DFT results

1. ordered Ga$_{1.5}$Al$_{0.5}$O$_3$ (Cm, No. 8), (001)-plane biaxial strain: +3%, cell clamped out of plane: DFT-LDA calculated band gap 1.80 eV [expt.: Ga1.5Al0.5O3 (alloy, monoclinic beta, C2/m): band gap 5.15 eV (film, XPS energy loss onset)]
2. BiTe (P-3m1), +1.6% biaxial strain in the (0001) plane, other dimensions held: PBE+D3(BJ) calculated band gap 0.00 eV